Simulation summary

As measured, Zr3In (Pm-3m) has a volume of 22.18 Å³/atom (diffraction). r2SCAN meta-GGA predicts that orthorhombic Zr3In [Pmma] has an atomic volume of 22.4 Å3/atom.

Experimentally, InN (F-43m) has a band gap of 0.61 eV (zincblende, direct). r2SCAN meta-GGA gives cubic InN a calculated bandgap of 0.00 eV.

r2SCAN with independent particles and HSE06's gap predicts that trigonal Si5C5H2 [P3m1] (gap: HSE06, wavelength: 589, thickness: 500) has a polarization-dependent absorption edge shift of 0.18 eV, an optical absorption coefficient α at 589 nm of 0.00 per μm, a maximum theoretical power conversion efficiency (PCE) of a solar absorber layer 500 nm thick of 0.0 %, an ε∞ (IPA) of 5.36 and an Abbe number Vd of 33.3.

r2SCAN+U predicts that triclinic KMnSiO2F4 [P-1] has a shear modulus G of 11 GPa and a Young modulus of 30 GPa.

HSE06 hybrid DFT gives Cd3Al2Sn3As8 [P-42m] a calculated minimum vertical gap between the valence and conduction bands of 0.61 eV and a calculated E_gap with SO coupling of 0.46 eV.

r2SCAN, against HSE06's band edges predicts that the hydrogen interstitial (H_i) in tetragonal Cu2GaAlTe4 [I-4] has a donor ionization energy of 0.94 eV, an energy of the defect's acceptor level (E_VBM = 0) of 0.62 eV, a depth of the defect's deepest level from the nearer band edge of 0.62 eV and a defect formation energy of interstitial hydrogen in the +1 charge state for EF at the top of the valence band of 1.37 eV.

r2SCAN meta-GGA predicts that the (10-11) surface of Ti3Ga2N2 [P63/mmc] has a surface energy γ of 1.60 J/m^2.

the study of a defect in DD-RSH-CAM (with r2SCAN's lattice and size correction) predicts that the phosphorus vacancy (V_P) in orthorhombic KMg4P3 [Cmcm] has an EC − ED (DD-RSH-CAM) of 0.50 eV, a defect acceptor ionization energy EA − EV from DD-RSH-CAM of 2.69 eV and a distance of the deepest anion-vacancy transition level from the closest band edge in DD-RSH-CAM of 0.72 eV.

r2SCAN meta-GGA gives Y12ScMg45 [R-3m] a shear modulus G of 24 GPa and a Young modulus of 61 GPa.

HSE06+D3 gives monoclinic W3Mo6Se4S38 [C2] a calculated bandgap of 2.31 eV.

Experimentally, YAuSn (P63mc) has a volume of 22.87 Å³/atom (diffraction). r2SCAN meta-GGA gives half-Heusler YAuSn [F-43m] an atomic volume of 25.0 Å3/atom.

r2SCAN+rVV10 predicts that cubic Mg30SnSe32 [Pm-3m] has a volumetric mass density of 4.29 g/cm3, a decomposition energy (negative if stable) of 25 meV per atom and an energy of cohesion of 3.69 eV per atom.